Calculated properties

| crystal | space group | system | measured | theory | remark | result |
|---|---|---|---|---|---|---|
| KLaSe2(0001) surface | R-3m | - | - | r²SCAN | - | E_surf 0.5 J/m^2 |
| BeZnGe2Sb4 | I-42m | - | - | HSEsol | - | density 5.63 g/cm3; energy above the lowest-energy combination of other phases 27 meV/atom |
| lithium calcium silicate (Li2CaSiO4) | I-42m | (114) slab | - | r²SCAN | - | E_surf 1.3 J/m^2 |
| InSiTe3 | R-3 | wavelength: 980, thickness: 1500, diameter: 20, bias: 2, gap: HSE06, bands: hse06 | - | HSE06, with r²SCAN's spin-orbit correction | - | computed absorber energy bandgap (Eg) in the photodiode 1.15 eV |
| Ta4W3 | I4/mmm | - | - | Eliashberg theory (on r²SCAN's linear response, with PBEsol's spin-orbit correction) | - | twice the first moment of the Eliashberg function α²F(ω) 141 meV²; logarithmic average phonon frequency ω_log in r2SCAN, including any spin-orbit correction 14.9 meV |
| Mg30FeGeO32 | P4/mmm | - | - | r²SCAN+U | - | heat of formation -2.9 eV per atom |
| ScHfPt6 | P63/mmc | - | - | r²SCAN, from the optical spectrum | - | plasma frequency of the conduction electrons 3.65 eV |
| MgCr2O4 | Fd-3m | - | formation enthalpy -1778 kJ/mol (298 K) | r²SCAN | - | heat of formation -2.7 eV per atom |
| CdAl4As4Se | R3m | - | - | HSE06 | - | HSE06 lattice thermal conductivity in the a direction at 300 K from the phonon BTE 21.84 W/mK; phononic thermal conductivity κph parallel to the crystallographic b axis at 300 K from the BTE at the HSE06 level 21.84 W/mK; κL,c (300 K, BTE, HSE06) 5.91 W/mK; HSE06 BTE mean free path Λ50 at 50% thermal conductivity accumulation at 300 K 81.7 nm; HSE06-BTE average κ_lat at 300 K with no isotope scattering 16.68 W/mK; HSE06-BTE ratio of four-phonon to total scattering for heat-conducting modes at T = 300 K 14.6 % |
| ScNiIrSi3 | I4/mmm | - | - | r²SCAN | - | modulus of rigidity 53 GPa; elastic modulus 143 GPa |
| distorted inverse trirutile Mn2TeO6 | - | - | - | r²SCAN | the magnetic order is undecided | maximum magnetic moment on an individual atom 3.38 Bohr magnetons; magnetization 0.00 T; energetic preference for ferromagnetism over the lowest-lying alternative ordering -2 meV per magnetic atom |
| double perovskite Ba2NiMoO6 | - | - | - | r²SCAN+U | without LO-TO splitting | ω_max(Γ) 778 cm^-1 |
| Pr2Th3 | R-3m | (01-15) surface | - | r²SCAN+rVV10 | - | WF 3.5 eV |
| AgZnInSe3 | Cm | - | - | AMSET without the carriers' screening of phonons (r²SCAN's bands fitted to HSE06's, with spin-orbit coupling) | - | n-type carrier mobility at 900 K computed with AMSET 135 cm2/V·s; thermoelectric power from AMSET for 10¹⁹ electrons/cm³ at 900 K -183 uV/K; AMSET electron mobility along the second-best axis at 900 K 134 cm2/V·s; electron POP scattering rate at 900 K (undoped crystal) 87.1 per ps; relative contribution of polar optical phonons to electron scattering in the pure crystal at 900 K 95 %; electrical conductivity σ calculated with AMSET for 10¹⁹ cm⁻³ electron doping at 900 K 170 S/cm |
| Lu3AlO6 | R-3 | - | - | r²SCAN | - | cell volume per atom 12 A^3/atom |
| Y4ZnGa3 | Imm2 | - | - | Meep, on r²SCAN | - | dense-line contrast of the mask 92.7 %; mask's best-focus shift between two pitches 9.0 nm |
| Ga5As3S3 | Pmm2 | - | - | Boltzmann equation in r²SCAN+rVV10 | - | wave-like tunneling fraction of the lattice thermal conductivity at 300 K from the Boltzmann transport equation with r2SCAN 0.71 %; κL,max/κL,min at 300 K (r2SCAN, BTE) 2.68; 300 K lattice thermal conductivity (LTC) in the lowest-κ direction from r2SCAN Boltzmann transport calculations 7.39 W/mK; r2SCAN Boltzmann-equation mean phonon linewidth relative to frequency at 300 K 0.88 %; r2SCAN BTE lattice thermal conductivity at 300 K, averaged over x, y and z 13.07 W/mK; direction-averaged lattice thermal conductivity κL for 20 nm grains at 300 K from dispersion-corrected r2SCAN 2.99 W/mK |
| Cd2Sb2AsCl | C2/c | - | - | HSE06 | - | computed bandgap energy 1.1 eV |
| Ba4Ti3O10 | Fmm2 | - | - | r²SCAN | - | high-frequency dielectric constant ε∞ (r2SCAN) 4.99 |
| NaNi2IO6(0001) surface | R-3 | - | - | r²SCAN+U | may be polar | E_surf 0.9 J/m^2 |
| Mn3Ta2O8 | I41/a | - | - | r²SCAN+U | - | K0 137 GPa |
| α-quartz-type beryllium fluoride | - | - | volume 11.21 Å³/atom (100 K, diffraction) | r²SCAN | - | cell volume per atom 11 A^3/atom |
| PbTe3 | P21/m | (10-3) surface | - | r²SCAN+rVV10 | - | E_surf 0.3 J/m^2 |
| Cu2CdSiSeS3 | Cm | - | - | HSE06 | - | computed bandgap energy 2.1 eV |
| CdZn3Se4 | P-43m | - | - | r²SCAN+rVV10 | - | K0 64 GPa |
| monoclinic copper germanium sulfide | Cc | - | - | r²SCANh | - | cell volume per atom 18 A^3/atom |
| Ba3Al2Ge3 | P-62m | spin-orbit: if heavy | - | anisotropic Eliashberg theory in r²SCAN | - | Tc (anisotropic Eliashberg, r2SCAN, any SOC correction included) 0.1 K |
| KLaS2 | R-3m | (10-14) surface | - | r²SCAN+rVV10 | - | E_surf 0.5 J/m^2 |
| defect chalcopyrite ZnGa2Se4 | I-4 | - | band gap 2.2 eV (defect chalcopyrite, 298 K, approximate) | HISS | - | computed Eg (HISS) 2.92 eV; computed smallest vertical gap relative to the band gap Eg, both from HISS 0.00 eV |
| SrRuSi2 | Cmcm | - | - | r²SCAN | - | net magnetization 0.0 Bohr magnetons per atom |
| AgZn2InTe4 | I-4 | - | - | HSE06+D3 | - | computed direct gap Eg^dir 1.46 eV; computed Eg^SOC 1.18 eV; density 6.02 g/cm3; energy above the lowest-energy combination of other phases 6 meV/atom |
| Hf8C3N2 | C2/m | - | - | r²SCAN | - | cell volume per atom 15 A^3/atom |